First-principles data

Q: What does vdW-DF3-opt2 give for rhombohedral selenium (space group No. 148) (pressurized to 2 GPa)?
A: The lowest optical phonon at the zone centre (negative if imaginary) is 95.45 cm⁻¹.

Q: What does r2SCAN+rVV10 give for Pb₄SnS₄Se (space group No. 160) (remark: doubtful)?
A: The mean electron effective mass is 0.13 m_e.

Q: What does DFT (r2SCAN) give for Sc₂InGaN₄ (space group No. 160) (remark: doubtful)?
A: The mean lattice thermal conductivity at 300 K is 5.392 W/(m K), the lattice thermal conductivity along the c axis at 300 K is 3.068 W/(m K) and the mean lattice thermal conductivity at 300 K with a single isotope of each element is 5.402 W/(m K).

Q: What does DFT (r2SCAN) give for Co4Pt2Ni2AlSi3 (space group Fmm2)?
A: The density of states within about 0.4 eV of the Fermi level is 0.705 states/eV per atom, the shear modulus (Hill average) is 65.47 GPa, the Young's modulus (Hill average) is 176.4 GPa, the highest zone-centre vibration of the computed cell is 438.4 cm⁻¹, the Poisson's ratio (Hill average) is 0.347 and the longitudinal speed of sound in a polycrystal is 5.560 km/s.

Task: estimate the GW (G0W0@PBE) result for GaAlN2 (space group P3m1).
Answer: computed smallest direct gap 4.306 eV

Q: What does DFT (PBEsol) give for Nb2Mo2CN3 (space group P3m1)?
A: The density of states within about 0.2 eV of the Fermi level is 0.259 states/eV per atom, the shear modulus (Hill average) is 235.4 GPa, the Young's modulus (Hill average) is 577.2 GPa, the elastic constant C11 is 606.3 GPa, the elastic constant C12 is 207.1 GPa and the elastic constant C13 is 188.4 GPa.

Q: What does vdW-DF3-opt1 give for AlB₂N₂P (space group No. 119) (pressurized to 20 GPa)?
A: The computed band gap is 0.79 eV.

Task: estimate the DFT (r2SCAN) result for Cd₃Al₂Te₆ (space group No. 146) (keeping the Zn₃Al₂Te₆ lattice).
Answer: computed smallest direct gap 2.007 eV

Task: estimate the SevenNet-l3i5 (machine-learned potential) result for CoBiS (space group No. 31) (biaxial ε_∥ = +1.5%, (010) plane).
Answer: energy relative to the unstrained cell 3.001 meV/atom and mean in-plane stress, positive in tension 1.736 GPa

Task: estimate the DFT (PBEsol) result for TiSn2C3 (space group P63mc).
Answer: lowest optical phonon at the zone centre (negative if imaginary) 43.24 cm⁻¹, mean electronic relative permittivity 11.70, mean lattice thermal conductivity at 300 K 71.16 W/(m K), lattice thermal conductivity across the c axis at 300 K 89.05 W/(m K), lattice thermal conductivity along the c axis at 300 K 35.36 W/(m K) and mean lattice thermal conductivity at 300 K with a single isotope of each element 92.98 W/(m K)

Q: What does hybrid DFT (HSE06) give for chromium disulfide (space group No. 205)?
A: The computed band gap is 0.00 eV.

Task: estimate the HISS result for A15 V₃Pt (+0.75% [110] uniaxial strain).
Answer: computed band gap 0.00 eV
As measured, unstrained V3Pt (Pm-3n) has a band gap of 0 eV (a metal, no gap).

Task: estimate the DFT (r2SCAN) result for NaCd₂InS₄ (space group No. 121).
Answer: mean electronic relative permittivity 4.820 and long-wavelength refractive index (mean over directions) 2.196

Task: estimate the BEEF-vdW result for CaPtAsN (space group No. 129).
Answer: computed band gap 0.00 eV

Q: What does DFT (PBEsol) give for GaN (space group P63/mmc)?
A: The volume is 9.6 Å³/atom.
Experiment gives GaN (P63mc) a volume of 11.52 Å³/atom (diffraction).

Task: estimate the DFT (r2SCAN) result for PbHg2ZnSe4 (space group Pm).
Answer: formation energy -0.40 eV/atom

Q: What does DFT (r2SCAN) give for full-Heusler MnRh₂Ge?
A: The lowest optical phonon at the zone centre (negative if imaginary) is 181.0 cm⁻¹.

Q: What does PET-OMAD-S (machine-learned potential) give for Rb₂NaP (space group No. 194) (biaxial ε_∥ = +0.75%, (0001) plane) (remark: without LO-TO splitting)?
A: The highest zone-center phonon frequency is 170 cm-1.

Q: What does DFT (PBEsol) give for CsH₂I (space group No. 59) (biaxial ε_∥ = +2.4%, (001) plane)?
A: The lowest optical phonon at the zone centre (negative if imaginary) is -119.9 cm⁻¹, the mean electronic relative permittivity is 2.883 and the long-wavelength refractive index (mean over directions) is 1.698.

Task: estimate the hybrid DFT (HSE06) result for SrZnSi (space group No. 194) (remark: without LO-TO splitting).
Answer: highest zone-center phonon frequency 294 cm-1

Task: estimate the hybrid DFT (HSE06) result for LaSi₃Ge₂ (space group No. 44).
Answer: density of states within about 0.4 eV of the Fermi level 0.363 states/eV per atom, highest zone-centre vibration of the computed cell 331.2 cm⁻¹ and energy of mixing from LaGe5 and LaSi5 in the Immm structure 35.48 meV/atom

Q: What does DFT (r2SCAN) give for delafossite silver aluminate (space group No. 166) (biaxial ε_∥ = +2.4%, (10-10) plane)?
A: The energy relative to the unstrained cell is 16.13 meV/atom and the mean in-plane stress, positive in tension is 9.282 GPa.

Task: estimate the DFT (PBEsol) result for LaNiCuGa (space group No. 160) (+3% [1-100] uniaxial strain) (remark: without LO-TO splitting).
Answer: highest zone-center phonon frequency 234 cm-1

Q: What does MACE-MPA-0 (machine-learned potential) give for Na₂NiPd₂Se₄ (space group No. 69) (remark: doubtful: it relaxed to a cell whose proportions differ from the given one's by over 8%)?
A: The formation energy is -0.56 eV/atom.

Q: What does MN15-L give for Cd2Sc3InO8 (space group R-3m) (-2.4% biaxial strain in the (0001) plane)?
A: The computed smallest direct gap is 3.112 eV.

Task: estimate the PET-MAD-S 1.6 (machine-learned potential) result for YCuZnAl2 (space group I4mm) (remark: without LO-TO splitting).
Answer: highest zone-center phonon frequency 321 cm-1

Task: estimate the hybrid DFT (HSE06) result for hexagonal barium bromide.
Answer: computed band gap 5.00 eV

Q: What does r2SCAN+D3(BJ) give for Sr2H4SeS3 (space group Cm)?
A: The volume is 22.3 Å³/atom.

Q: What does PET-OMat-S (machine-learned potential) give for B20 nickel monosilicide (space group No. 198) (-1.2% [111] uniaxial strain)?
A: The volume is 11.4 Å³/atom.
In the lab, unstrained NiSi (Pnma) shows a volume of 12.10 Å³/atom (diffraction).

Q: What does DFT-LDA give for sodium hexafluorobismuthate (space group No. 148) (remark: doubtful)?
A: The hole mass (harmonic mean over directions) is 6.116 m_e.

Task: estimate the DFT (PBEsol) result for ordered SrGa₁.₅Al₀.₅ (space group No. 8).
Answer: lowest optical phonon at the zone centre (negative if imaginary) 90.72 cm⁻¹, electron-phonon coupling constant λ 0.199 and electrons' mean free path at 300 K 15.07 nm

Q: What does rVV10 give for magnesium telluride (space group No. 166) (ε = +2% along [11-20], all other strain components zero)?
A: The energy relative to the unstrained cell is 2.079 meV/atom and the uniaxial stress, positive in tension is 0.991 GPa.